Computed values

Compound & Space group & Functional & Result & expt. \\
\hline
CaGaSnH & P3m1 & r2SCAN shifted to the HSE06 gap & ordinary-ray index of refraction at a wavelength of 589 nm 5.26; n (E ∥ c, λ = 589 nm) 4.18 & - \\
hexagonal Ti$_{3}$CoAl$_{3}$Si$_{2}$ & P$\bar{6}$2m & r2SCAN & mean Bader charge on titanium atoms 1.28 e; mean Bader charge on cobalt atoms -3.61 e; mean Bader charge on aluminum atoms 1.61 e; mean Bader charge on silicon atoms -2.54 e & - \\
monoclinic FrUI$_{6}$ & C2 & r2SCAN+U & absolute local spin moment on U including SOC 1.40 μ_B & - \\
hexagonal YRh$_{2}$ & P6$_{3}$/mmc & r2SCAN & interband ε$_{2}$ at 3 eV 19; interband ε$_{2}$ at 5 eV 7.1 & - \\
orthorhombic Ba$_{5}$Cu$_{2}$S$_{6}$ & Pbam & r2SCAN+rVV10 & atomic volume 28.3 Å^3/atom & - \\
tetragonal Ti$_{3}$MnIr$_{4}$ & P4/mmm & r2SCAN & atomic volume 14.8 Å^3/atom & - \\
orthorhombic PdPtZn$_{6}$ & Fmmm & r2SCAN & DOS(E$_{F}$) 0.28 per eV per atom & - \\
tetragonal Ca$_{2}$Rh$_{4}$AlSi$_{3}$ & P$\bar{4}$m2 & r2SCAN & plasma energy ħω_p 4.19 eV; Fermi velocity v$_{F}$ (rms) 5.18 ×10⁵ m/s; resistivity–mean free path product (ρλ) 15.5 ×10⁻¹⁶ Ω m²; lowest free-carrier plasma energy 3.41 eV; max. plasma freq. 4.53 eV; ρ$_{0λ}$ along the best axis 12.7 ×10⁻¹⁶ Ω m² & - \\
hexagonal UPdGa & P$\bar{6}$2m & r2SCAN & zz component of the Ga electric-field-gradient tensor in its principal axis system 3.89 ×10²¹ V/m²; electric field gradient asymmetry η at the gallium nucleus 0.76; Ga quadrupolar coupling magnitude 16.1 MHz; maximum gallium nuclear quadrupole resonance (NQR) frequency 8.79 MHz & - \\
rhombohedral Yb$_{2}$MgIrO$_{6}$ & R$\bar{3}$ & r2SCAN & Yb local moment 0.73 μ_B; Ir local moment 0.66 μ_B; O local moment 0.10 μ_B & - \\
half-Heusler ZrCoSb & - & r2SCAN & B/G ratio 1.70; longitudinal wave speed c$_{L}$ 5.68 km s⁻¹; v$_{t}$ 3.26 km s⁻¹; average sound velocity 3.62 km s⁻¹; Debye characteristic temperature 407 K; κ$_{min}$ 0.97 W/(m K) & longitudinal speed of sound 5.54 km/s (give or take 0.39, at room temperature, by ultrasonic pulse-echo, on a polycrystal), transverse speed of sound 3.192 km/s, mean speed of sound 3.474 km/s (polycrystal, 96% dense, ultrasonic pulse-echo), Debye temperature 392 K (polycrystal, from elastic constants, from speeds of sound) \\
monoclinic gallium triiodide & P2$_{1}$/c & r2SCAN shifted to the HSE06 gap+SOC & static index of refraction (electronic only) 2.13; clamped-ion dielectric permittivity ε(∞) 4.55; refractive index n (λ = 589 nm) 2.26; Δn(λ → ∞) 0.029; birefringence value (Δn) at λ = 589 nm 0.037; Abbe number 11 & - \\